Computed values

formula; space group; case; method; remark; work function [eV]; expt.
Mg₂Sc intermetallic; P6₃/mmc; (101̄0) face, 8.3 Å film; DFT-r2SCAN; -; 3.57; -
orthorhombic NiGe; Pnma; (010) surface, 3.4 Å film; DFT (LDA); -; 5.05; -
MgAg intermetallic; Pm3̄m; (110) face, 11.4 Å film; r²SCAN+D3(BJ); -; 4.08; -
B₂CTe; P3m1; atomically thin sheet, 2 layers; rev-vdW-DF2; doubtful; 3.25; -
TaMoGe2Si2; C2/m; (100) surface, 8.1 Å film; DFT-PBEsol; -; 4.24; -
lanthanum iron silicide LaFeSi; P4/nmm; (100) face, 4.0 Å film; vdW-DF-C09; -; 2.62; LaFeSi (P4/nmm): work function 3.2 eV (powder)
black arsenic; -; atomically thin sheet, 5 layers; PBE+D3(BJ); -; 4.16; As (R-3m): work function 4.79 eV (photoelectric)
distrontium cuprate; Immm; (100) face, 7.1 Å film; DFT-PBE; -; 2.58; -
CoNiAl2; P21; (100) surface, 9.1 Å film; DFT-r2SCAN; -; 4.61; -
tantalum vanadium phosphide TaVP₂; Imm2; (100) face, 8.1 Å film; DFT-PBE; -; 4.71; -
yttrium nickel borocarbide; I4/mmm; (100) face, 3.5 Å film; DFT (LDA); -; 4.51; -
Co3Cu2; C2/m; (001) surface, 7.9 Å film; DFT-PBEsol; -; 4.50; -
TiTaAl₄ intermetallic; Amm2; (010) face, 9.7 Å film; DFT-PBEsol; -; 4.37; -
lithium iron arsenide; P4/nmm; (100) face, 7.6 Å film; revPBE; -; 3.78; -
ZrTi₃Te₄P₂; -; neutral vacancy on the titanium sublattice (V_Ti) (site 2 of 3) in a sheet, 20-atom cell; DFT-PBEsol; -; 4.97; -
V₂FePd intermetallic; P4/mmm; (110) face, 5.7 Å film; DFT-PBE; doubtful; 4.48; -
WC-type niobium mononitride; -; (112̄0) face, 11.8 Å film; RPBE; -; 3.93; NbN (phase not stated): work function 3.92 eV
CoAg intermetallic; R3̄m; (112̄0) face, 8.0 Å film; DFT-PBE; -; 3.87; -
Ni3Sn4; C2/m; (110) surface, 11.4 Å film; DFT-PBEsol; -; 4.48; -
HfNi; -; (001) film, about 8 Å thick; DFT (LDA); -; 4.30; -
Ti4S4TeSe3; -; sheet; DFT-PBEsol; doubtful; 5.39; -
BaNi₂PAs; I4mm; (100) face, 4.0 Å film; DFT-PBEsol; -; 4.50; -
ThCoSi3; I4mm; (100) surface, 10.3 Å film; DFT-r2SCAN; -; 4.00; -
MoSi2-type Hf2Cu; I4/mmm; (001) surface, 16.5 Å film; DFT-PBEsol; -; 4.01; -